Computed values

Within GGA-PBEsol, hexagonal Cs-Pb compound CsPb3 (space group P63/mmc) is found to have a net magnetization of 0.00 μB per atom.

rhombohedral Li-Ni-Sn compound LiNiSn (space group R-3m) was studied in GGA-PBEsol, where its net magnetization equals 0.00 μB per atom.

Within r²SCAN+rVV10, orthorhombic lead copper scandium sulfide PbCuScS3 (space group Cmcm) (remark: without LO-TO splitting) is found to have a highest optical phonon frequency at Γ of 312 1/cm.

Experimentally, SbSeI (Pnma) has a highest zone-centre phonon of 206 cm⁻¹ (film, Raman scattering). Within r²SCAN, monoclinic SbSeI (space group C2/m) (remark: without LO-TO splitting) is found to have a highest optical phonon frequency at Γ of 208 1/cm.

Within HSE, PtHfSe2S2 (space group R-3m) is found to have a calculated smallest direct gap of 1.93 eV.

HfPdGe (space group P-62m) was studied in r²SCAN, where its calculated E_gap equals 0.00 eV.

Within r²SCAN, tetragonal Pd-Cu-Be compound PdCuBe2 (space group P4/mmm) is found to have a net magnetization of 0.00 μB per atom.

Ba4Bi5Te3 (space group P4/mmm) was studied in r²SCAN, where its net magnetization equals 0.00 μB per atom.

orthorhombic lithium lutetium telluride LiLu2Te3 (space group Immm) was studied in isotropic Eliashberg theory in PBEsol, where its isotropic Eliashberg Tc equals 0.0 K.

tetragonal Lu(BF4)F2 (space group P-4m2) was studied in r²SCAN, where its calculated smallest direct gap equals 8.22 eV.

When AgAlSe2 (chalcopyrite, I-42d) is measured, the density is 5.07 g/cm³ (X-ray). Within r²SCAN+rVV10, AgAlSe2 (space group P-4m2) is found to have a density of 5.01 g/cm3, an energy relative to competing phases of 36 meV atom⁻¹ and a cohesive energy per atom of 3.75 eV/atom.

Within r²SCAN+rVV10, orthorhombic lithium strontium copper arsenide LiSr2CuAs2 (space group Pmmn) is found to have a net magnetization of 0.00 μB per atom.